Computed values

chalcopyrite CdGeP$_2$, -1% uniaxial strain along [001] / HSE06 / calculated lowest direct band-gap energy E$_{dir}$: 1.672 eV / energy difference ΔE with respect to the unstrained lattice: 0.433 meV per atom / σ (uniaxial, tension positive): -0.609 GPa [measured: unstrained CdGeP2 (I-42d): band gap 1.72 eV]
LiO$_2$Cl (Cmcm) / r2SCAN / calculated lowest direct band-gap energy E$_{dir}$: 3.629 eV
CsSnH (cesium tin hydride) (P2$_1$/m) / vdW-DF-C09 / calculated lowest direct band-gap energy E$_{dir}$: 0.898 eV
ordered AlP$_{0.5}$As$_{0.5}$ (Pmc2$_1$) / HSE06 / calculated lowest direct band-gap energy E$_{dir}$: 2.498 eV
Ca$_3$BN$_3$ (P4/mmm) / rev-vdW-DF2 / calculated lowest direct band-gap energy E$_{dir}$: 0.485 eV
Sn$_2$Ge$_3$SeTe$_4$ (R3m), -2.4% biaxial strain in the (11-20) plane, other dimensions held / HSE06 / calculated lowest direct band-gap energy E$_{dir}$: 0.523 eV
bromellite (BeO), +2.4% uniaxial strain along [1-100] / mBJ / calculated lowest direct band-gap energy E$_{dir}$: 9.402 eV [measured: unstrained BeO (P63mc): band gap 10.6 eV]
Pt$_2$S$_2$ClF$_3$ (P1) / DD-r2SCANH / calculated lowest direct band-gap energy E$_{dir}$: 3.817 eV
K$_2$HfBr$_6$ (potassium hafnium bromide) (C2/m), on the lattice of Tl2HfBr6 / DD-RSH-CAM+SOC / calculated lowest direct band-gap energy E$_{dir}$: 5.900 eV
Ca2Bi2O7 (C2/m) / TASK / calculated lowest direct band-gap energy E$_{dir}$: 2.079 eV
rock-salt ZnO (Fm$\bar{3}$m), -1.5% uniaxial strain along [111], other dimensions held / HSE06 / calculated lowest direct band-gap energy E$_{dir}$: 4.028 eV [measured: unstrained ZnO (wurtzite, P63mc): band gap 3.2 eV]
SrPb$_5$Te$_6$ (strontium lead telluride) (C2/m), +4.5% biaxial strain in the (010) plane / DD-RSH-CAM / calculated lowest direct band-gap energy E$_{dir}$: 1.353 eV
LaFClI (R3m), +1.5% biaxial strain in the (0001) plane / MGGAC / calculated lowest direct band-gap energy E$_{dir}$: 3.845 eV
Cd$_2$Zn$_3$S$_2$Te$_3$ (R3m), +1.6% biaxial strain in the (0001) plane / N12 / calculated lowest direct band-gap energy E$_{dir}$: 0.369 eV
ordered Sc$_{0.5}$In$_{0.5}$N (R$\bar{3}$m), at 5 GPa / DSH / calculated lowest direct band-gap energy E$_{dir}$: 3.833 eV
GaSb (gallium antimonide) (R$\bar{3}$m) / HSE12s / calculated lowest direct band-gap energy E$_{dir}$: 0.798 eV [measured: GaSb (zincblende, F-43m): band gap 0.73 eV (300 K)]
2H-CuGaO$_2$ (P6$_3$/mmc) / B1WC / calculated lowest direct band-gap energy E$_{dir}$: 3.449 eV [measured: CuGaO2 (Pna21): band gap 1.47 eV (powder, diffuse reflectance absorption edge)]
CsInCl$_2$ (cesium indium chloride) (R$\bar{3}$m) / M06-SX / calculated lowest direct band-gap energy E$_{dir}$: 4.068 eV
ordered MgS$_{0.5}$Se$_{0.5}$ (R$\bar{3}$m), at 10 GPa / HSE06 / calculated lowest direct band-gap energy E$_{dir}$: 4.065 eV
LiTaPtHg (F-43m) / mTASK / calculated lowest direct band-gap energy E$_{dir}$: 1.565 eV
Si6GeC5 (P31m), +3% shear strain between [1-100] and [0001] / r2SCAN / calculated lowest direct band-gap energy E$_{dir}$: 1.801 eV
ScPO$_4$ (P2$_1$/c), on the lattice of ScSbO4 / r2SCAN+rVV10 / calculated lowest direct band-gap energy E$_{dir}$: 2.973 eV
rock-salt TlBr (Fm-3m) / r2SCAN / calculated lowest direct band-gap energy E$_{dir}$: 2.507 eV [measured: TlBr (CsCl structure, Pm-3m): smallest direct gap 3.02 eV (4.2 K, X6+ to X6-)]
MgZn3Se4 (Pm), on the lattice of MgZn3S4 / PBEsol+U / calculated lowest direct band-gap energy E$_{dir}$: 2.403 eV
Ag$_4$CuNCl$_2$ (Immm) / HSE12s / calculated lowest direct band-gap energy E$_{dir}$: 2.586 eV
Rb$_3$K$_3$TeS$_2$Se$_3$ (R3), +1.5% uniaxial strain along [1-100] / HSE06 / calculated lowest direct band-gap energy E$_{dir}$: 2.087 eV / energy difference ΔE with respect to the unstrained lattice: 0.554 meV per atom / σ (uniaxial, tension positive): 0.316 GPa
monoclinic Ga$_2$O$_3$ / HSEsol / calculated lowest direct band-gap energy E$_{dir}$: 4.102 eV [measured: smallest direct gap 4.76 eV (β, monoclinic)]
ordered SrS$_{0.5}$Se$_{0.5}$ (P4/mmm) / HSE06 / calculated lowest direct band-gap energy E$_{dir}$: 3.258 eV
Be$_3$Mg$_5$S$_6$Se$_2$ (P3m1) / HSE06 / calculated lowest direct band-gap energy E$_{dir}$: 3.582 eV
ordered InP$_{0.8}$Sb$_{0.2}$ (Imm2), -3.6% biaxial strain in the (100) plane, other dimensions held / HSE06 / calculated lowest direct band-gap energy E$_{dir}$: 1.193 eV
Ga$_3$Al$_2$As$_3$P$_2$ (Cm) / evGW0@r2SCAN / calculated lowest direct band-gap energy E$_{dir}$: 2.089 eV
Sr$_2$ScSbO$_6$ (C2/m) / DD-RSH-CAM+SOC / calculated lowest direct band-gap energy E$_{dir}$: 7.545 eV